{"compound": "CdMgNSc", "space_group": "P2/m", "system": "1 + 1 superlattice", "method": "r2SCAN+D3(BJ)", "energy of formation [eV/atom]": -0.1}
{"compound": "S2Si", "system": "nanosheet, two layers, turned 180°, S over a deeper S", "method": "PBEsol+D3(BJ)", "electron affinity [eV]": 5.1}
{"compound": "TaTlZn2", "space_group": "P4/mmm", "method": "MGGAC", "density of states within about 0.4 eV of the Fermi level [states/eV per atom]": 0.258}
{"compound": "chalcopyrite CuInS2", "space_group": "I-42d", "experiment": "formation enthalpy = -222 kJ/mol (give or take 0.034, from 902 to 1,110 K, by Knudsen-cell mass spectrometry)", "method": "r2SCAN", "energy of formation [eV/atom]": -0.6}
{"compound": "Ga2GeTe", "space_group": "R-3m", "method": "r2SCAN", "density [g/cm³]": 6.434, "mean distance to the nearest neighbour [Å]": 2.743, "lattice constant a [Å]": 3.945, "lattice constant c [Å]": 19.52, "mean distance from Ga to its 6 nearest neighbours [Å]": 2.804}
{"compound": "FeMoPt2", "space_group": "P4/mmm", "method": "EAM (force field)", "elastic constant C44 [GPa]": 70.18, "highest zone-centre vibration of the computed cell [cm⁻¹]": 213.7, "Poisson's ratio (Hill average)": 0.388, "longitudinal speed of sound in a polycrystal [km/s]": 4.106, "transverse speed of sound in a polycrystal [km/s]": 1.757, "elastic Debye temperature [K]": 243.7}
{"compound": "Co3GaSc2Zr2", "space_group": "P4/mmm", "system": "4 + 4 superlattice", "method": "PBEsol", "density of states within about 0.4 eV of the Fermi level [states/eV per atom]": 0.771, "spin polarisation near the Fermi level [%]": 4.17, "largest spin moment on one atom [μB]": 0.459, "magnetocrystalline anisotropy (positive for an easy axis) [meV/atom]": 0.002, "magnetocrystalline anisotropy per volume (positive for an easy axis) [MJ/m³]": 0.016, "orbital moment of the most magnetic element [μB]": 0.019}
{"compound": "In2O", "system": "nanosheet", "method": "LDA", "work function [eV]": 4.4}
{"compound": "Al4LaSc", "space_group": "Pmma", "system": "2 + 2 superlattice", "method": "r2SCAN", "density [g/cm³]": 4.001, "mean distance to the nearest neighbour [Å]": 2.871, "lattice constant a [Å]": 5.489, "lattice constant b [Å]": 5.601, "lattice constant c [Å]": 7.878, "mean distance from La to its 16 nearest neighbours [Å]": 3.325}
{"compound": "NaLiPbGeBr6", "space_group": "R3", "method": "r2SCAN0", "calculated band gap [eV]": 4.8}
{"compound": "AgAuIn2", "space_group": "Pmc21", "system": "1 + 1 superlattice", "method": "HSE12s+SOC", "density of states within about 0.4 eV of the Fermi level [states/eV per atom]": 0.287}
{"compound": "delafossite AlCuO2", "space_group": "R-3m", "method": "PBEsol", "calculated band gap [eV]": 1.9}
{"compound": "Se2Ta", "system": "nanosheet, two layers, parallel, Se over Se", "method": "r2SCAN+D3(BJ)", "work function [eV]": 4.8}
{"compound": "ScNi4Au", "space_group": "F-43m", "method": "PBEsol", "density of states within about 0.4 eV of the Fermi level [states/eV per atom]": 1.131}
{"compound": "CoLaPSi", "space_group": "P4/nmm", "method": "HSE06", "remark": "doubtful: it includes the strain energy of another functional's geometry", "energy of formation [eV/atom]": -0.9}
{"compound": "Ga2HfSn4Zr", "space_group": "Cmme", "system": "2 + 2 superlattice", "method": "OFR2", "density of states within about 0.4 eV of the Fermi level [states/eV per atom]": 0.594}
{"compound": "CsPt2Rb3Sb4", "space_group": "Amm2", "method": "PET-OMat-S (machine-learned potential)", "highest zone-centre vibration of the computed cell [cm⁻¹]": 208.7}
{"compound": "V2Ru4ZnSi", "space_group": "P4/mmm", "system": "1 + 1 superlattice", "method": "PBEsol", "density of states within about 0.4 eV of the Fermi level [states/eV per atom]": 0.333}
{"compound": "AuLiPd", "space_group": "Imma", "system": "1 + 1 superlattice", "method": "LDA", "density of states within about 0.4 eV of the Fermi level [states/eV per atom]": 0.375}
{"compound": "O4SiSn", "space_group": "I-4m2", "method": "SevenNet-l3i5 (machine-learned potential)", "highest zone-centre vibration of the computed cell [cm⁻¹]": 806.9}
{"compound": "Ag2LiPSbYb", "space_group": "P-3m1", "system": "2 + 2 superlattice", "method": "r2SCAN", "volume [Å³/atom]": 20}
{"compound": "Cu2MoTi3", "space_group": "P4/mmm", "method": "PBEsol", "lattice constant a [Å]": 3.142, "lattice constant c [Å]": 8.795, "density [g/cm³]": 7.014, "mean distance to the nearest neighbour [Å]": 2.639, "mean distance from Mo to its 14 nearest neighbours [Å]": 2.841}
{"compound": "MoPt4W", "space_group": "Pmmm", "system": "1 + 1 superlattice", "method": "r2SCAN", "energy of formation [eV/atom]": -0.4}
{"compound": "Cu4GeS2SnTe4", "space_group": "Pmn21", "system": "2 + 2 superlattice", "method": "PET-OMat-S (machine-learned potential)", "bulk modulus [GPa]": 53}
{"compound": "AlCuNiZr", "space_group": "P-3m1", "method": "r2SCAN", "energy of formation [eV/atom]": -0.5}
{"compound": "GeSiTi2", "space_group": "Pmc21", "system": "1 + 1 superlattice", "method": "r2SCAN", "mean distance from Ge to its 9 nearest neighbours [Å]": 2.616}
{"compound": "BrC2ClLa2N4", "space_group": "P-1", "system": "2 + 2 superlattice", "method": "PBEsol", "volume [Å³/atom]": 16}
{"compound": "MnAg4ZnAl2", "space_group": "P4/mmm", "method": "PET-OMat-S (machine-learned potential)", "shear modulus (Hill average) [GPa]": 26.37, "Young's modulus (Hill average) [GPa]": 72.26, "elastic constant C11 [GPa]": 133.5, "elastic constant C12 [GPa]": 59.75, "elastic constant C13 [GPa]": 87.85, "elastic constant C33 [GPa]": 96.93}
{"compound": "Co2IrMo4Rh", "space_group": "P4/nmm", "system": "2 + 2 superlattice", "method": "HSE06", "calculated band gap [eV]": 0.0}
{"compound": "CHf3NZr3", "space_group": "P3", "system": "1 + 1 superlattice", "method": "r2SCAN", "volume [Å³/atom]": 18}
{"compound": "AuB4Mg", "space_group": "P6/mmm", "system": "2 + 2 superlattice", "method": "AM05", "volume [Å³/atom]": 10}
{"compound": "HfFeZn4", "space_group": "F-43m", "method": "MGGAC", "calculated band gap [eV]": 0.4}